Simulation summary

geikielite (magnesium metatitanate) (R$\bar{3}$) | MACE-MPA-0 (machine-learned potential) | total energy with respect to the I4/mcm structure -268.8 meV per atom
MoWO5 (I4mm) | r2SCAN meta-GGA | cell volume per atom 17.7 Å³/atom
ordered MoS$_{0.75}$Te$_{1.25}$ (Pm), under biaxial strain of +3% in the (001) plane | PBE0 | calculated E$_{gap}$ 1.40 eV
PbSnF$_{2}$Br$_{2}$ (P4mm) | PET-MAD-S 1.6 (machine-learned potential) | E$_{form}$ -1.80 eV/atom
TaVAsP (Imm2) | vdW-DF-cx | D(E) averaged from about 0.2 eV below to about 0.2 eV above E$_{F}$ 0.337 states/eV per atom | mean Fermi speed 2.617 10⁵ m/s
InGaN2 (P3m1), +2% biaxial strain in the (0001) plane | DFT-LDA | calculated E$_{gap}$ 0.17 eV [measured: In0.5Ga0.5N (alloy, wurtzite, P63mc): band gap 1.75 eV (film, 295 K, optical absorption)]
titania (P3$_{1}$21), +0.8% strain applied along the [1$\bar{1}$00] axis | Buckingham (force field) | E$_{strain}$ 0.122 meV per atom | uniaxial tensile stress (negative in compression) 0.240 GPa
Ge$_{2}$SbGaTe$_{5}$ (P3m1), under biaxial strain of +1.6% in the (0001) plane, other dimensions fixed | DFT-LDA | D(E) averaged from about 0.2 eV below to about 0.2 eV above E$_{F}$ 0.281 states/eV per atom
PtNi$_{3}$SiGe$_{3}$ (Pm) | PW91 | D(E) averaged from about 0.2 eV below to about 0.2 eV above E$_{F}$ 0.351 states/eV per atom
Ga$_{3}$PAs$_{2}$ (P3m1), under +2.25% shear between [1$\bar{1}$00] and [0001] | HSE06@PBE | calculated E$_{gap}$ 1.56 eV
ordered Sc$_{0.5}$Al$_{0.5}$N (R$\bar{3}$m) | rev-vdW-DF2 | cell volume per atom 9.9 Å³/atom
strontium tin oxide (SrSnO$_{2}$) (P2$_{1}$/m), under +0.75% shear between [001] and [010] | DFT (PBE) | orientationally averaged effective hole mass (harmonic average) 2.830 m0
ordered Ge$_{0.75}$Si$_{0.25}$ (P2/m) | r2SCAN meta-GGA | calculated E$_{gap}$ 0.31 eV
barium strontium hafnium oxide BaSrHf2O6 (P4/mmm) | DFT-LDA | E$_{form}$ -3.70 eV/atom
monoclinic AlAs2Ga4InP4 (Cm, monoclinic), biaxial ε∥ = -2%, (100) plane | DFT (PBEsol) | lattice parameter along the a axis 6.889 Å | b 11.62 Å | unit-cell parameter c 6.704 Å | mass density 4.550 g/cm^3 | ⟨d$_{NN}$⟩ 2.360 Å | minimum first-shell coordination distance d$_{min}$ of Al 2.361 Å
tungsten niobium silicide (WNbSi$_{2}$) (R$\bar{3}$m) | PET-OMat-S (machine-learned potential) | E$_{form}$ 0.15 eV/atom
titanium iron tin carbide (Ti$_{2}$Fe$_{4}$SnC) (P4/mmm), under 4 GPa | DFT (PBEsol) (remark: doubtful) | D(E) averaged from about 0.2 eV below to about 0.2 eV above E$_{F}$ 0.291 states/eV per atom
vanadium zirconium silicide (V$_{2}$ZrSi$_{2}$) (I4/mmm) | r2SCAN meta-GGA | cell volume per atom 15.2 Å³/atom
palladium telluride (Pd$_{3}$Te) (Fm$\bar{3}$m) | DFT (PBEsol) | D(E) averaged from about 0.2 eV below to about 0.2 eV above E$_{F}$ 0.430 states/eV per atom | mean Fermi speed 6.895 10⁵ m/s
MgCdSTe (R3m), under biaxial strain of -0.5% in the (11$\bar{2}$0) plane | PBE0@PBE | calculated minimum direct energy gap 2.129 eV
ordered Zr$_{0.75}$Ti$_{0.25}$O$_{2}$ (I$\bar{4}$2m), under biaxial strain of +1% in the (001) plane | DFT (PBE) | strain perpendicular to the (001) plane -0.627 %
Hg$_{6}$SSe$_{5}$ (P3m1) | DFT (PBEsol) (remark: without LO-TO splitting) | top zone-centre optical mode 245 cm^-1
intermetallic CoCu$_{3}$ (R$\bar{3}$m) | EAM (force field) | polycrystalline shear modulus in the Voigt-Reuss-Hill approximation 53.80 GPa | polycrystalline Young's modulus (Hill) 142.4 GPa | single-crystal elastic constant C11 234.0 GPa | single-crystal elastic constant C12 99.93 GPa | single-crystal elastic constant C13 75.81 GPa | single-crystal elastic constant C33 239.1 GPa
Fe2Co3Ni3 (Pmc21), +5.4% shear strain between [001] and [010] | EAM (force field) | E$_{strain}$ 2.498 meV per atom | shear component of the stress tensor 1.354 GPa
Pt$_{2}$Ni$_{2}$SiGe$_{3}$ (Pm), under biaxial strain of +3% in the (001) plane | DFT (PBE) | calculated E$_{gap}$ 0.00 eV
Sr2HfZrO6 (Pmm2) | DFT (PBE) | average electron effective mass 0.57 m0
silver(I) metaphosphate (R$\bar{3}$c) | SevenNet-l3i5 (machine-learned potential) (remark: without LO-TO splitting) | top zone-centre optical mode 519 cm^-1
hafnium titanium vanadium oxide (HfTiV$_{2}$O$_{8}$) (P2) | DFT (PBEsol) | D(E) averaged from about 0.4 eV below to about 0.4 eV above E$_{F}$ 0.385 states/eV per atom | spin polarization P close to the Fermi level 93.66 % | largest on-site spin moment 1.047 Bohr magnetons
InGaSSe (P$\bar{6}$m2), under biaxial strain of +2% in the (0001) plane | PBE+D3(BJ) | E$_{strain}$ 5.629 meV per atom | mean biaxial stress (tension positive) 1.819 GPa
SnSiC2 (P3m1), P3m1 order with 38% unlike pairs | PET-OMat-S (machine-learned potential) | E$_{form}$ 0.41 eV/atom
barium silver arsenide (BaAgAs) (P6$_{3}$/mmc), +1.5% strain applied along the [0001] axis | DFT (PBE) | lattice parameter along the a axis 4.649 Å | unit-cell parameter c 9.230 Å | mass density 6.154 g/cm^3 | ⟨d$_{NN}$⟩ 2.969 Å | minimum first-shell coordination distance d$_{min}$ of As 2.684 Å | maximum distance from As to its first-shell neighbors 2.684 Å [measured: unstrained BaAgAs (P63/mmc): a = 4.607, c = 8.915 Å (powder XRD)]
InGa2AlSb4 (Pmm2), -1.5% uniaxial strain along [100] | r2SCAN meta-GGA | maximum distance from In to its first-shell neighbors 2.799 Å | ⟨ε$_{⊥}$⟩ 0.352 %